LDA gives h-boron nitride a volume of 8.5 A^3/atom. In experiments on it, the volume is 9.04 Å³/atom (diffraction).
HSE06 predicts that monoclinic Cd<sub>4</sub>Pb<sub>2</sub>SSe<sub>3</sub>Te<sub>2</sub> (#5) has a lowest optical phonon frequency at Γ (imaginary shown as negative) of 21.93 cm-1.